Simulation summary

InGaAlAs3 [Imm2] | PET-OMAD-S (machine-learned potential) (remark: without LO-TO splitting) | top zone-centre optical mode 352 cm-1
orthorhombic Mo3Fe3Ge2 [Pmmm], -3% uniaxial strain parallel to [100] | PBE | density of states within about 0.2 eV of the Fermi energy 0.845 states/eV per atom | DOS spin polarization near EF -30.31 % | maximum local spin moment 2.313 μB | energy difference ΔE with respect to the unstrained lattice 3.012 meV/atom | uniaxial stress (tension positive) -2.487 GPa
IrNi3Si4 [Pm], -1.5% biaxial strain in the (010) plane | GFN1-xTB (tight binding) (remark: doubtful: it relaxed to a cell whose proportions differ from the given one's by over 8%) | energy difference ΔE with respect to the unstrained lattice 2.657 meV/atom | mean biaxial stress (tension positive) -1.994 GPa
BaSrZr2O6 [P4/mmm], -1.5% biaxial strain in the (001) plane | LDA | strain perpendicular to the (001) plane 0.741 %
W2MoGe2Si4 [Cm] | AM05 (remark: doubtful: it includes the strain energy of another functional's geometry) | E_f -0.40 eV/atom
monoclinic PbMnF5 [C2/c] | PBE+U | E_f -2.77 eV/atom
ordered InSe0.5S0.5, 2D form, biaxially strained in plane by -1.2% | HSE06 | calculated energy band gap 2.88 eV
orthorhombic ZnBi [Pbca], -0.8% biaxial strain parallel to (001) | PBEsol | density of states within about 0.4 eV of the Fermi energy 0.150 states/eV per atom | energy difference ΔE with respect to the unstrained lattice 0.893 meV/atom | mean biaxial stress (tension positive) -0.618 GPa
Hf4S5SeTe2 [P3m1] | rev-vdW-DF2 | density of states within about 0.4 eV of the Fermi energy 0.404 states/eV per atom
triclinic Ge2HfSiN4O2 [P1], +2% strain along the [010] axis, no transverse cell relaxation | PBEsol | calculated minimum direct band gap 2.495 eV
tetragonal Cu2ZnSiTe4 [I-42m], under an applied pressure of 4 GPa | PBEsol | cell volume per atom 24.6 Å^3/atom
rhombohedral SnSb2Te4 [R-3m] | rev-vdW-DF2 | unit-cell edge length a 4.366 Å | unit-cell parameter c 41.51 Å | volumetric mass density 6.343 g cm⁻³ | mean nearest-neighbor separation 3.084 Å; vs measured: a = 4.298 Å (300 K, hexagonal setting, synchrotron powder XRD), density 6.493 g/cm³ (trigonal, calculated from lattice parameters)
tetragonal YNbO4 [P-4m2] | MACE-MPA-0 (machine-learned potential) (remark: without LO-TO splitting) | top zone-centre optical mode 630 cm-1; vs measured: YNbO4 (M fergusonite (monoclinic), C2/c): highest zone-centre phonon 815 cm⁻¹ (powder, Raman-active modes only, Raman spectroscopy)
monoclinic ordered Sn0.5Si0.5O2 [P2] | r2SCAN | unit-cell edge length a 5.733 Å | cell length b 5.265 Å | unit-cell parameter c 8.394 Å | volumetric mass density 4.186 g cm⁻³ | mean nearest-neighbor separation 1.711 Å | β (conventional cell) 98.04 °
monoclinic Ti5HfCN5 [Cm], -1% uniaxial strain parallel to [100] | PBE | first-shell Hf bond distance (max.) 2.200 Å | mean lateral strain ε_lat 0.186 %
fcc Cu | PBE | cell volume per atom 11.9 Å^3/atom; vs measured: volume 11.81 Å³/atom (diffraction)
monoclinic W2NbMoGe2Si6 [Pm] | PBEsol | calculated energy band gap 0.00 eV
cubic Ga4AsN3 [P-43m] | PBEsol | minimum optical phonon frequency ω_min at the Γ point (imaginary modes negative) 128.2 cm-1
hexagonal TiSiC2 [P63mc], +0.8% biaxial strain parallel to (11-20) | PBE | minimum optical phonon frequency ω_min at the Γ point (imaginary modes negative) 80.47 cm-1
rhombohedral ordered Al0.25Ga0.75Sb0.25P0.75 [R3m] | PET-OMAD-S (machine-learned potential) (remark: without LO-TO splitting) | top zone-centre optical mode 398 cm-1
tetragonal ordered Hf0.5Zr0.5O2 [I-4m2] | LDA (remark: doubtful: it includes the strain energy of another functional's geometry) | E_f -3.80 eV/atom
orthorhombic CoAgSnSb [Pmn21] | PBE | calculated energy band gap 0.00 eV
6H-SiC [P63mc], +1.2% biaxial strain in the (11-20) plane | HSE06@PBE | calculated energy band gap 2.83 eV; vs measured: unstrained SiC (6H, P63mc): band gap 2.86 eV (298 K, indirect)
NaCl-type TlBr, -1.2% uniaxial strain parallel to [001] | HSE06@PBE | calculated energy band gap 2.46 eV; vs measured: unstrained TlBr (Pm-3m): band gap 2.68 eV